Calculated properties

With PBE+D3(BJ), we obtain for WNbS₂Te₂ (P6̄m2) a density of states within about 0.2 eV of the Fermi level of 0.681 states/eV per atom, a shear modulus (Hill average) of 30.31 GPa, a Young's modulus (Hill average) of 76.44 GPa, an elastic constant C11 of 127.4 GPa, an elastic constant C12 of 49.75 GPa and an elastic constant C13 of 21.90 GPa.

With PBE+rVV10L, we obtain for AuCuCd2Pb2 (F222) (remark: doubtful) a density of states within about 0.2 eV of the Fermi level of 0.350 states/eV per atom.

With GGA-PBE, we obtain for fcc Ti a density of states within about 0.2 eV of the Fermi level of 1.736 states/eV per atom, a mean Fermi velocity of 3.345 10⁵ m/s, a shear modulus (Hill average) of 36.83 GPa, a Young's modulus (Hill average) of 99.16 GPa and an energy relative to the hcp structure of 59.12 meV/atom. As measured, Ti (P63/mmc) has a Young's modulus of 116 GPa (ultrasonic pulse-echo). As measured, Ti (α hcp, P63/mmc) has a shear modulus of 43 GPa.

With WC, we obtain for Au₃Pd₂Cu₂Al₂ (P3m1) a density of states within about 0.2 eV of the Fermi level of 0.344 states/eV per atom.

With PBE+SOC, we obtain for ScGe (Cmcm) a density of states within about 0.2 eV of the Fermi level of 0.519 states/eV per atom and a mean Fermi velocity of 4.341 10⁵ m/s.

Calculations on SrGa2Al2 (Imm2) with GGA-PBEsol yield a density of states within about 0.2 eV of the Fermi level of 0.229 states/eV per atom.

Calculations on HgSbS₂ (P3m1) (using the HgSbSe₂ cell parameters) with PBE+rVV10L (remark: doubtful) yield a density of states within about 0.2 eV of the Fermi level of 0.745 states/eV per atom and a mean Fermi velocity of 1.945 10⁵ m/s.

Calculations on FeB-type TiSi (Pnma) (+1.5% uniaxial strain parallel to [010]) with r²SCAN yield a density of states within about 0.2 eV of the Fermi level of 0.270 states/eV per atom, an energy relative to the unstrained cell of 2.356 meV/atom and a uniaxial stress, positive in tension of 3.457 GPa.

Calculations on PtCuAl₂ (P2/m) with r²SCAN yield a density of states within about 0.2 eV of the Fermi level of 0.301 states/eV per atom and a mean Fermi velocity of 7.875 10⁵ m/s.

With GGA-PBEsol, we obtain for ordered Ta₀.₂₅Nb₀.₇₅N (C2/m) (5 GPa) a density of states within about 0.2 eV of the Fermi level of 0.419 states/eV per atom.

With GGA-PBEsol, we obtain for ErNbO4 (I-4m2) a density of states within about 0.2 eV of the Fermi level of 1.069 states/eV per atom, a spin polarisation near the Fermi level of -100 % and a largest spin moment on one atom of 2.858 μB.

With GGA-PBE, we obtain for TiTaCSi (R3m) a density of states within about 0.2 eV of the Fermi level of 0.588 states/eV per atom and a mean Fermi velocity of 4.359 10⁵ m/s.

Calculations on B2 AgMg (Pm-3m) with r²SCAN yield a density of states within about 0.2 eV of the Fermi level of 0.268 states/eV per atom, a mean Fermi velocity of 13.27 10⁵ m/s, a shear modulus (Hill average) of 32.66 GPa, a Young's modulus (Hill average) of 85.04 GPa, an elastic constant C11 of 91.31 GPa and an elastic constant C12 of 61.67 GPa. In experiments on it, the C11 is 87.2 GPa (beta', single crystal, 77 K) and the C12 is 56.4 GPa (at 300 K, by ultrasonic pulse-echo, on a single crystal).

Calculations on Mo₃CrN₄ (P6̄m2) (under biaxial strain of +1.6% in the (0001) plane, other dimensions fixed) with optB88-vdW yield a density of states within about 0.2 eV of the Fermi level of 0.546 states/eV per atom.

With GGA-PBE, we obtain for WTaIrPt (Pmm2) a density of states within about 0.2 eV of the Fermi level of 0.689 states/eV per atom and a mean Fermi velocity of 4.062 10⁵ m/s.

With MS2, we obtain for CaF2-type PtAl₂ (using the PtGa₂ cell parameters) a density of states within about 0.2 eV of the Fermi level of 0.389 states/eV per atom and a mean Fermi velocity of 10.10 10⁵ m/s.

With GGA-PBEsol, we obtain for Ag (Fm-3m) a density of states within about 0.2 eV of the Fermi level of 0.263 states/eV per atom, a mean Fermi velocity of 14.21 10⁵ m/s and a melting point of 1180 K. As measured, Ag (Fm-3m) has a melting point of 1235.1 K (fcc).

Calculations on YNbPtZn (Pm) (under biaxial strain of +1% in the (001) plane, other dimensions fixed) with GGA-PBE yield a density of states within about 0.2 eV of the Fermi level of 0.889 states/eV per atom, a mean Fermi velocity of 2.533 10⁵ m/s, an energy relative to the unstrained cell of 2.431 meV/atom and a mean in-plane stress, positive in tension of 2.190 GPa.

Calculations on ZrNiP (P6̄2m) with GGA-PBE yield a density of states within about 0.2 eV of the Fermi level of 0.743 states/eV per atom.

Calculations on PbAl₂SnO₆ (P4/mmm) (using the PbRu₂SnO₆ cell parameters) with GGA-PBE yield a density of states within about 0.2 eV of the Fermi level of 0.479 states/eV per atom.

Calculations on TiN (Fm-3m) (on the lattice of ZrN) with GGA-PBE yield a density of states within about 0.2 eV of the Fermi level of 0.584 states/eV per atom and a mean Fermi velocity of 5.482 10⁵ m/s.

Calculations on Ni₃Cu₃Al₂ (P4̄m2) (biaxial ε∥ = -1%, (110) plane) with GGA-PBEsol yield a density of states within about 0.2 eV of the Fermi level of 0.338 states/eV per atom, an energy relative to the unstrained cell of 2.312 meV/atom and a mean in-plane stress, positive in tension of -3.265 GPa.

With LDA, we obtain for NiAs-type NiTe (biaxial ε∥ = -1.5%, (0001) plane) a density of states within about 0.2 eV of the Fermi level of 0.592 states/eV per atom, a mean Fermi velocity of 4.896 10⁵ m/s, an energy relative to the unstrained cell of 4.975 meV/atom and a mean in-plane stress, positive in tension of -3.135 GPa.

With GGA-PBEsol, we obtain for Li₂Ag₄O₃ (P3̄m1) (8 GPa) a density of states within about 0.2 eV of the Fermi level of 0.450 states/eV per atom.